formula & space group & system & experiment & functional & remark & result \\
\hline
trigonal manganese selenide & No. 164 & neutral O at an interstitial site (O_i), 36-atom host supercell & - & DFT-PBE & doubtful & total magnetic moment per cell 0.177 μB; largest local magnetic moment (spin contribution) 4.387 μB \\
delta-cesium lead iodide & - & - & - & HSE06@PBE & - & theoretical band gap Eg 3.11 eV \\
rhombohedral ScAlCl6 & No. 148 & - & - & PET-OMat-S (machine-learned potential) & - & Hill shear modulus 24.38 GPa; E_VRH 55.92 GPa; stiffness matrix element C11 50.43 GPa; stiffness matrix element C12 0.18 GPa; stiffness matrix element C13 19.53 GPa; stiffness matrix element C33 73.10 GPa \\
(11-20)-oriented layered lithium niobite surface & - & thickness t = 5.7 Å & - & DFT (LDA) & - & specific surface energy 2.64 J/m2 \\
Ga2Al2N3P & P3m1 & (11-20) surface, 6.6 Å film & - & DFT (LDA) & - & conduction band minimum below the vacuum level 4.06 eV \\
(110)-oriented orthorhombic Ti3Co2NiSi3 surface & No. 38 & thickness t = 3.5 Å & - & DFT-r2SCAN & - & theoretical band gap Eg 0.00 eV \\
(100)-oriented orthorhombic palladium monosilicide surface & - & thickness t = 11.1 Å & - & DFT-PBEsol & - & specific surface energy 1.81 J/m2 \\
(110)-oriented tetragonal Ti2AgZn surface & No. 123 & thickness t = 8.0 Å & - & DFT-PBEsol & - & electronic DOS in a window of about ±0.2 eV centered on the Fermi energy 1.019 states/eV per atom; spin polarisation near the Fermi level 4.06 %; largest local magnetic moment (spin contribution) 1.002 μB \\
monoclinic AlB3N2P2 & No. 8 & - & - & PBE+D3(BJ) & - & unit-cell edge length a 12.43 Å; lattice constant b 3.049 Å; c-axis length 5.231 Å; crystal density 2.569 g/cc; average nearest-neighbor distance ⟨dNN⟩ 1.613 Å; angle between the a and c axes of the conventional cell 103.0 ° \\
γ-MoC & P-6m2 & Mn substituting for Mo, 25% Mn & - & DFT-r2SCAN & - & electronic DOS in a window of about ±0.4 eV centered on the Fermi energy 0.283 states/eV per atom \\
trigonal Cd4Hg2STe5 & No. 156 & neutral Cd vacancy (V_Cd) (site 4 of 4), supercell size: 36 atoms, reference: pure elements & - & DFT-PBEsol & doubtful: it includes the strain energy of another functional's geometry & formation enthalpy 2.80 eV \\
orthorhombic Ge2SeS & No. 26 & sheet, 3L & - & rev-vdW-DF2 & doubtful & conduction band minimum below the vacuum level 3.69 eV \\
tetragonal RuCoAl2 & No. 123 & - & - & PET-OMat-S (machine-learned potential) & - & Hill shear modulus 102.1 GPa; E_VRH 257.6 GPa; stiffness matrix element C11 275.9 GPa; stiffness matrix element C12 118.3 GPa; stiffness matrix element C13 133.9 GPa; stiffness matrix element C33 303.9 GPa \\
hexagonal BaFe2S4 & No. 173 & Zn incorporated on the Fe sublattice (Zn_Fe), site fraction 1/8 & - & DFT-PBE & - & total magnetic moment per cell 4 μB; largest local magnetic moment (spin contribution) 2.820 μB \\
(11-20)-oriented rhombohedral RbLaS2 surface & No. 166 & thickness t = 8.5 Å & - & DFT-HSE06 & - & ionization potential (IP) 4.92 eV \\
2H-TaS2 & P63/mmc & sheet, 1 layer & - & rVV10 & - & electronic DOS in a window of about ±0.2 eV centered on the Fermi energy 0.827 states/eV per atom \\
rhombohedral CuAg7O4 & No. 166 & neutral Cu-on-Ag antisite defect (Cu_Ag) (site 2 of 3), 24-atom host supercell & - & DFT-PBE & - & mean outward displacement of first-shell atoms from the defect site -0.245 Å; largest displacement of a host atom 0.248 Å \\
L10 FeNi & P4/mmm & - & Fe0.5Ni0.5 (alloy, Fm-3m): saturation moment per atom = 1.65 μB (magnetisation) & DFT-PBEsol & - & net spin moment 1.57 μB/atom \\
orthorhombic TiWTa2Ge4Si4 & No. 21 & - & - & PET-OMAD-S (machine-learned potential) & - & Hill shear modulus 109.9 GPa; E_VRH 269.8 GPa; largest normal-mode wavenumber at the simulation cell's Brillouin-zone center 387.9 1/cm; ΔE_mix vs. F222 TiTaGe2Si2 and F222 WTaGe2Si2 -10.76 meV/atom; νH 0.228; longitudinal sound speed in the polycrystalline material 5.765 km s⁻¹ \\
zinc-blende SnGe & - & B incorporated on the Sn sublattice (B_Sn), site fraction 1/16 & - & DFT-PBE & doubtful: it includes the strain energy of another functional's geometry & substitution energy 1.34 eV \\
monoclinic BiSbTe3 & No. 12 & sheet, number of layers: 1 & - & PBE+D3(BJ) & - & cleaving energy 0.47 J/m2 \\
rhombohedral RhPt & No. 166 & neutral Pt vacancy (V_Pt), 32-atom host supercell & - & DFT-PBEsol & - & mean outward displacement of first-shell atoms from the defect site -0.054 Å; largest displacement of a host atom 0.083 Å \\
InScN2 & Cm & neutral Sc vacancy (site 2 of 3), 36-atom cell & - & DFT-r2SCAN & - & theoretical largest energy gap near the Fermi level 0.791 eV; theoretical electronic gap between occupied and empty levels 0.307 eV \\
NbMoSe4 & Cm & - & - & r2SCAN+D3(BJ) & - & mean interlayer spacing ⟨d⟩ 6.325 Å \\